Calculated properties

At the r2SCAN level, TmP5 [P2_1/m] (remark: without LO-TO splitting) shows a highest-frequency Γ mode without LO–TO splitting of 509 1/cm.
According to r2SCAN, Li2Ca2Si2O7 [P6_122] (remark: without LO-TO splitting) has a highest-frequency Γ mode without LO–TO splitting of 994 1/cm.
According to r²SCAN+U+rVV10, Cs3FeBr5 [I4/mcm] (remark: without LO-TO splitting) has a highest-frequency Γ mode without LO–TO splitting of 248 1/cm.
According to r²SCAN+rVV10, CaSn2S4 [Pnma] (remark: has imaginary modes; without LO-TO splitting) has a highest-frequency Γ mode without LO–TO splitting of 371 1/cm.
According to r2SCAN, NaCN2H [Pbcm] (remark: without LO-TO splitting) has a highest-frequency Γ mode without LO–TO splitting of 3459 1/cm.
At the r2SCAN level, Cu2CdSiTe2S2 [Fmm2] (remark: without LO-TO splitting) shows a highest-frequency Γ mode without LO–TO splitting of 437 1/cm.
At the r2SCAN level, In(SeO3)F [P21/m] (remark: without LO-TO splitting) shows a highest-frequency Γ mode without LO–TO splitting of 866 1/cm.
At the r2SCAN level, Rh3Te2 [Cmcm] (remark: without LO-TO splitting) shows a highest-frequency Γ mode without LO–TO splitting of 213 1/cm.
According to r²SCAN+U, Na2NiO2 [Cmc2_1] (remark: without LO-TO splitting) has a highest-frequency Γ mode without LO–TO splitting of 619 1/cm.
According to r²SCAN+U, Mg5FeO6 [C2/m] (remark: has imaginary modes; without LO-TO splitting) has a highest-frequency Γ mode without LO–TO splitting of 576 1/cm.
At the r²SCAN+rVV10 level, vacancy-ordered double perovskite Rb2PdI6 (remark: has imaginary modes; without LO-TO splitting) shows a highest-frequency Γ mode without LO–TO splitting of 203 1/cm.
At the r2SCAN level, Ba2GeN2 [Cmce] (remark: without LO-TO splitting) shows a highest-frequency Γ mode without LO–TO splitting of 640 1/cm.
According to r2SCAN, ScNbO4 [C2/c] (remark: without LO-TO splitting) has a highest-frequency Γ mode without LO–TO splitting of 808 1/cm.
According to r²SCAN+rVV10, orthorhombic Bi2Se3 (remark: without LO-TO splitting) has a highest-frequency Γ mode without LO–TO splitting of 193 1/cm. Experimentally, Bi2Se3 (Pnma) has a highest zone-centre phonon of 170 cm⁻¹ (orthorhombic Pnma (guanajuatite), 10 K, Raman spectroscopy).
At the r2SCAN level, Ti6CO2 [P-31m] (remark: without LO-TO splitting) shows a highest-frequency Γ mode without LO–TO splitting of 635 1/cm.
According to r2SCAN, ZnGeF6 [R-3] (remark: without LO-TO splitting) has a highest-frequency Γ mode without LO–TO splitting of 662 1/cm.